Simulation summary

Within PBEsol, BeOsSi in I4mm (remark: without LO-TO splitting) is found to have a highest zone-center phonon frequency of 581 cm⁻¹. ZrRb2Cl2Br4 in C2/m (on the lattice of Rb2TiCl2Br4) was studied in PBEsol (remark: without LO-TO splitting), where its highest zone-center phonon frequency equals 312 cm⁻¹. Within MACE-MPA-0 (machine-learned potential), ordered Ta1.5Nb0.5Mo in P4/mmm (remark: without LO-TO splitting) is found to have a highest zone-center phonon frequency of 215 cm⁻¹. Within r2SCAN, Ga3Ni4Ge in P4/mmm (remark: without LO-TO splitting) is found to have a highest zone-center phonon frequency of 218 cm⁻¹. ZnB2GeO6 in R-3 was studied in AM05 (remark: without LO-TO splitting), where its highest zone-center phonon frequency equals 1253 cm⁻¹. YCuSrSe3 in P2_1/m was studied in r2SCAN (remark: without LO-TO splitting), where its highest zone-center phonon frequency equals 211 cm⁻¹. Within r2SCAN, CaAl2B2O7 in R32 (at 2 GPa) (remark: without LO-TO splitting) is found to have a highest zone-center phonon frequency of 1302 cm⁻¹. Zn2Pb3Se5 in R3m (-1% biaxial strain in the (0001) plane) was studied in rVV10 (remark: without LO-TO splitting), where its highest zone-center phonon frequency equals 225 cm⁻¹. ZnCuPdLa in R3m (-3.6% biaxial strain in the (11-20) plane) was studied in r2SCAN (remark: without LO-TO splitting), where its highest zone-center phonon frequency equals 221 cm⁻¹. Within PBEsol, Cu4Zr6TiSc in I4mm (-1.2% biaxial strain in the (001) plane) (remark: without LO-TO splitting) is found to have a highest zone-center phonon frequency of 258 cm⁻¹. NiNbTa2 in P4/mmm was studied in vdW-DF3-opt1 (remark: without LO-TO splitting), where its highest zone-center phonon frequency equals 233 cm⁻¹. Within HSE06, ZnPtLa2 in Amm2 (remark: without LO-TO splitting) is found to have a highest zone-center phonon frequency of 165 cm⁻¹. Within HSE06, AlAg4Sc in F-43m (remark: without LO-TO splitting) is found to have a highest zone-center phonon frequency of 277 cm⁻¹. Within PBEsol, K2NaLiZn2S4 in C222 (remark: without LO-TO splitting) is found to have a highest zone-center phonon frequency of 445 cm⁻¹. Within PBEsol, AuAs in Cmcm (remark: without LO-TO splitting) is found to have a highest zone-center phonon frequency of 184 cm⁻¹. zirconium trisulfide in P2_1/m (+2% uniaxial strain along [100], other dimensions held) was studied in GFN1-xTB (tight binding) (remark: doubtful: it relaxed to a cell whose proportions differ from the given one's by over 8%; without LO-TO splitting), where its highest zone-center phonon frequency equals 495 cm⁻¹. Experiment gives unstrained ZrS3 (P21/m) a highest zone-centre phonon of 530 cm⁻¹ (298 K, Ag mode, Raman). Within MACE-MPA-0 (machine-learned potential), FeNi5 in P-62m (remark: without LO-TO splitting) is found to have a highest zone-center phonon frequency of 274 cm⁻¹. Within CAM-B3LYP, AgYSrS2Se in Cmcm (remark: without LO-TO splitting) is found to have a highest zone-center phonon frequency of 283 cm⁻¹. InRh3Ca2 in R-3m was studied in r2SCAN (remark: without LO-TO splitting), where its highest zone-center phonon frequency equals 258 cm⁻¹. Within PBEsol, Zn2CdTe3 in P3m1 (remark: without LO-TO splitting) is found to have a highest zone-center phonon frequency of 186 cm⁻¹. Within PET-OMat-S+D3(BJ) (machine-learned potential), Te in P3221 (remark: without LO-TO splitting) is found to have a highest zone-center phonon frequency of 167 cm⁻¹. Experimentally, Te (crystalline tellurium (helical chains), P3121) has a highest zone-centre phonon of 144 cm⁻¹ (Raman spectroscopy). Ca2Pd3In in R-3m was studied in HSE06 (remark: without LO-TO splitting), where its highest zone-center phonon frequency equals 231 cm⁻¹. Within PBEsol, In3Sc6CdMg2 in C2/m (-1.2% biaxial strain in the (100) plane) (remark: without LO-TO splitting) is found to have a highest zone-center phonon frequency of 286 cm⁻¹. Within r2SCAN, Cu2PdFe in P4mm (-2% uniaxial strain along [100]) (remark: without LO-TO splitting) is found to have a highest zone-center phonon frequency of 256 cm⁻¹.